DFT results

formula & space group & system & theory & remark & volume [Å³/atom] & experiment \\
\hline
Al$_2$O$_3$ (aluminum oxide) & R-3 & - & DFT (PBEsol) & - & 9.0 & Al2O3 (R-3c): volume = 8.48 Å³/atom (diffraction) \\
BiSb$_3$Te$_6$ & R3m & - & SevenNet-0+D3(BJ) (machine-learned potential) & - & 31.9 & - \\
zinc-blende SiGe & F-43m & at 6 GPa & CHGNet 0.3.0+D3(BJ) (machine-learned potential) & - & 20.2 & - \\
CsCl-type MgSc & - & - & DFT (PBE) & - & 23.6 & - \\
HfSe$_2$ (hafnium diselenide) & Pa-3 & - & PBE+D3(BJ) & - & 23.3 & - \\
TaNi & P4/nmm & at 7.5 GPa & EAM (force field) & doubtful: it relaxed to a cell whose proportions differ from the given one's by over 8% & 13.4 & - \\
ordered Hf$_{0.4}$Zr$_{0.6}$C & R-3m & - & DFT (PBE) & - & 12.9 & - \\
Pb$_2$ZrSnO$_6$ & Pmm2 & - & DFT (PBEsol) & - & 14.1 & - \\
ScGa$_2$AlN$_4$ & P4mm & - & MACE-MPA-0 (machine-learned potential) & - & 10.0 & - \\
ordered W$_{0.75}$Mo$_{0.25}$O$_3$ & Cmmm & - & PET-OMat-S (machine-learned potential) & - & 14.2 & - \\
ThCr2Si2-type BaNi$_2$As$_2$ & - & under biaxial strain of +0.75% in the (001) plane & DFT-LDA & - & 18.8 & - \\
Mg14AlSb & P-6m2 & -1.2% biaxial strain in the (10-10) plane & DFT (PBE) & - & 22.2 & - \\
Ge$_2$SiN$_4$ & Imma & under biaxial strain of -2% in the (001) plane & SevenNet-0+D3(BJ) (machine-learned potential) & - & 9.3 & - \\
cubic Sr$_2$ZnMoO$_6$ & - & at 7.5 GPa & PET-MAD-S 1.6 (machine-learned potential) & - & 11.9 & Sr2ZnMoO6 (I4/m) at ambient pressure: volume = 12.46 Å³/atom (diffraction) \\
alpha-quartz silica & - & under biaxial strain of -1.2% in the (0001) plane & PET-OMat-S (machine-learned potential) & - & 13.0 & unstrained SiO2 (P3121): volume = 12.58 Å³/atom (diffraction) \\
ordered Cs$_{0.5}$Na$_{0.5}$F & P4/mmm & - & DFT (PBEsol) & - & 21.6 & - \\
CdSnO$_2$ & P4mm & at 2 GPa & SevenNet-0+D3(BJ) (machine-learned potential) & - & 15.1 & - \\
ordered Cd$_{0.5}$Zn$_{0.5}$Se & P-4m2 & - & rev-vdW-DF2 & - & 26.5 & - \\
Ru$_3$Ir & Pmm2 & - & r2SCAN meta-GGA & - & 13.7 & - \\
ZrVN$_2$ & Pmmm & - & DFT (PBE) & - & 10.9 & - \\
W$_3$Re & P2/m & - & DFT (PBEsol) & - & 15.4 & - \\
InGaAsBi & Pmm2 & under biaxial strain of +1.2% in the (100) plane & PET-MAD-S 1.6 (machine-learned potential) & - & 30.5 & - \\
wurtzite copper(I) chloride & P6$_3$mc & - & DFT (PBEsol) & - & 18.5 & volume = 21.25 Å³/atom (diffraction) \\
Nb$_2$V$_2$CN$_3$ & Cmmm & - & PET-MAD-S 1.6 (machine-learned potential) & - & 10.0 & - \\